First-principles data

PBE run on W4Al4BiSb3 (Imm2) finished: density = 11.04 g/cm³, mean distance to the nearest neighbour = 2.786 Å, lattice constant a = 4.942 Å, lattice constant b = 9.888 Å, lattice constant c = 8.726 Å, mean distance from Bi to its 10 nearest neighbours = 2.917 Å
PBEsol run on Zr2IrAuSn2 (R3m), Fe-for-Ir substitution, 1 in 4 finished: substitution energy = 1.70 eV
SCAN run on AgCuAl2(110) surface (P4mm), 7.9 Å film (remark: doubtful: it includes the strain energy of another functional's geometry) finished: surface energy = 1.17 J/m²
LDA run on GaAlP2 (P-4m2), neutral Ga-site vacancy, 32-atom cell, from the pure elements (remark: doubtful: it includes the strain energy of another functional's geometry) finished: defect formation energy = 4.75 eV
PBE+D3(BJ) run on InGa3TeSe3 (P3m1), Cd substituting for In, 1 in 4 (remark: doubtful: the moment doesn't fit the electron count, so bands are partly filled on this k-mesh) finished: net spin moment of the cell = 0.556 μB, largest spin moment on one atom = 0.080 μB
PBE run on Bi2InSbTe6, S-for-Te substitution (site 2 of 6) in a sheet, 1 in 12 (remark: doubtful) finished: ionization potential = 5.08 eV
PBEsol run on rocksalt PbTe(001) surface, 9.7 Å film finished: electron affinity = 3.77 eV [experimental value: PbTe (Fm-3m): electron affinity 4.6 eV]
PBE run on NiWO4(001) surface (P2/c), 7.4 Å film finished: surface energy = 1.17 J/m²
r²SCAN run on B20 MnSi (P213), neutral Si-on-Mn antisite, 32-atom cell finished: density of states within about 0.4 eV of the Fermi level = 0.469 states/eV per atom, spin polarisation near the Fermi level = -31.00 %, net spin moment of the cell = 26.99 μB, largest spin moment on one atom = 2.230 μB
r²SCAN run on wurtzite CdSe(10-10) surface, 11.4 Å film finished: ionization potential = 5.97 eV [experimental value: CdSe (P63mc): ionisation energy 6.62 eV (photoemission)]
PBE run on jadeite (NaAlSi2O6) finished: volume = 10.4 Å³ per atom [experimental value: volume 10.04 Å³/atom (241 K, diffraction)]
PBE run on orthorhombic BaPbO3 finished: volume = 16.4 Å³ per atom [experimental value: volume 15.44 Å³/atom (diffraction)]